First-principles data

LaWB4 (lanthanum tungsten boride) [Cmmm, No. 65]
functional: DFT (r2SCAN)
E_f: -0.48 eV/atom

KNaLaAg(BO3)2 [P21/c, No. 14]
functional: hybrid DFT (HSE06)
atomic volume: 14.2 Å³/atom

CsSc2TaO6 (cesium scandium tantalum oxide) [R-3, No. 148]
functional: DFT (r2SCAN)
total magnetic moment per atom: 0.00 μ_B/atom

MgAl3(NO2)F12 [R-3m, No. 166]
functional: r2SCAN+rVV10
total magnetic moment per atom: 0.00 μ_B/atom

GeSiP2 [R3m]
functional: DFT (r2SCAN)
E_f: -0.09 eV/atom

Cs3GaS3 [C2/m]
functional: DFT (r2SCAN)
modulus of rigidity: 6 GPa
Young's modulus (Y): 17 GPa

TiNb3O6 [R-3], temperature: 300, grain: 50
functional: Boltzmann equation in r2SCAN
orientation-averaged phonon thermal conductivity at 300 K from r²SCAN Boltzmann transport calculations: 11.71 W/mK
r2SCAN BTE phonon thermal conductivity κ_ph in the direction of poorest heat conduction at 300 K: 11.04 W/mK
ratio of largest to smallest principal lattice thermal conductivity at 300 K from the phonon Boltzmann equation at the r²SCAN level: 1.18
average frequency-normalised phonon linewidth at 300 K (Boltzmann transport, r2SCAN): 1.20 %
proportion of κ_L due to wave-like phonon tunnelling at 300 K (Boltzmann equation, r2SCAN): 2.82 %
mean phonon thermal conductivity κ_ph at 300 K and 50 nm grain size calculated with the r2SCAN functional: 4.3 W/mK

Co2BeSi (cobalt beryllium silicide) [Fm-3m, No. 225]
functional: DFT (r2SCAN)
ρ: 6.85 g/cm3
E_compound − E_competing phases: -53 meV/atom
atomization energy per atom: 4.98 eV/atom
density of states at the Fermi energy: 0.28 per eV per atom

Cs2AlTi2BO8 [I-42d, No. 122]
functional: DFT (r2SCAN)
modulus of rigidity: 42 GPa
Young's modulus (Y): 112 GPa

MgRhTe (magnesium rhodium telluride) [F-43m, No. 216], spin-orbit: if heavy
functional: the bands' velocities (r2SCAN, with PBEsol's spin-orbit correction)
ħω_p (r2SCAN, incl. any SOC correction): 5.01 eV

Hf4C3Br2 [P-3m1, No. 164]
functional: DFT (r2SCAN)
modulus of rigidity: 35 GPa
Young's modulus (Y): 88 GPa

intermetallic Cs8AuTl6In5 [C2/c, No. 15]
functional: r2SCAN+rVV10
E_f: -0.27 eV/atom

Co7ZnB4 (cobalt zinc boride) [Amm2, No. 38]
functional: DFT (r2SCAN)
remark: the magnetic order is undecided
largest local moment: 1.46 μB
J_s: 0.00 T
magnitude of the spin polarization at the Fermi level: 0.00 %
energy advantage of parallel spin alignment over the best alternative arrangement: -1 meV per magnetic atom

NiTi2O5 (nickel titanium oxide) [Cmcm, No. 63], (023)-oriented surface
functional: DFT (r2SCAN)
surface energy per unit area: 0.87 J m⁻²

Mo6B5 [Amm2], spin-orbit: if heavy
functional: linear response in r2SCAN
r2SCAN electron-phonon coupling constant λ including any spin-orbit correction: 0.72

LaSmTa2O8 (lanthanum samarium tantalum oxide) [P21, No. 4]
functional: DFT (r2SCAN)
E_f: -3.52 eV/atom

Sc2SnSbTe2 [P-4m2, No. 115]
functional: r2SCAN+rVV10
modulus of rigidity: 36 GPa
Young's modulus (Y): 91 GPa

Si [Imma]
functional: DFT (r2SCAN)
hole effective mass in the heaviest direction: 0.49 m_e
separation ΔE between the top valence band and the next lower band at the hole band edge: 0.13 eV
minimum splitting between the top two valence bands near the VBM: 0.06 eV
splitting between the spin-up and spin-down valence band maxima: 0.00 eV
expt.: Si (phase not stated): hole mass 0.16 m_e (smallest effective mass)

KMnHTe [P3m1, No. 156]
functional: r2SCAN+rVV10
total magnetic moment per atom: 0.00 μ_B/atom

intermetallic Fe2CoNi(101) slab [P4/mmm, No. 123]
functional: DFT (r2SCAN)
work function: 4.28 eV

ZnGaAsS [R3m, No. 160]
functional: hybrid DFT (HSE06)
calculated minimum direct band gap: 1.85 eV
ρ: 4.66 g/cm3

thallium(I) hexafluorosilicate(111) slab [Fm-3m, No. 225]
functional: r2SCAN+rVV10
surface energy per unit area: 0.20 J m⁻²

ScIn4S7 (scandium indium sulfide) [C2/m, No. 12], (001)-oriented surface
functional: r2SCAN+rVV10
surface energy per unit area: 0.43 J m⁻²

Cu3In3Se2S4 [P-4m2]
functional: DFT (r2SCAN)
total magnetic moment per atom: 0.00 μ_B/atom

SrRhSi3 (strontium rhodium silicide) [I4mm, No. 107], (100)-oriented surface
functional: DFT (r2SCAN)
work function: 3.68 eV

intermetallic Ru2TiSn [P63/mmc, No. 194]
functional: r2SCAN+rVV10
atomic volume: 16.7 Å³/atom

intermetallic AgGa3(103) slab [Pmm2, No. 25]
functional: r2SCAN+rVV10
surface energy per unit area: 0.76 J m⁻²

Cs2NaAs3O9 [P21/c, No. 14]
functional: DFT (r2SCAN)
ρ: 4.03 g/cm3
E_compound − E_competing phases: 23 meV/atom
atomization energy per atom: 4.08 eV/atom

LiRu7N2 (lithium ruthenium nitride) [R3m, No. 160]
functional: DFT (r2SCAN)
modulus of rigidity: 159 GPa
Young's modulus (Y): 399 GPa

copper chromium disulfide [P63mc, No. 186]
functional: hybrid DFT (HSE06)
calculated minimum direct band gap: 2.03 eV
expt.: CuCrS2 (R3m): smallest direct gap 1.21 eV (nanostructure, UV-vis-NIR absorption)

Bi6O6TeBr4 [I4/mmm, No. 139]
functional: hybrid DFT (HSE06)
calculated minimum direct band gap: 1.88 eV
ρ: 7.86 g/cm3
E_compound − E_competing phases: 20 meV/atom

inverse perovskite strontium lithium hydride [Pm-3m, No. 221]
functional: DD-RSH-CAM with spin-orbit coupling
calculated bandgap energy: 3.58 eV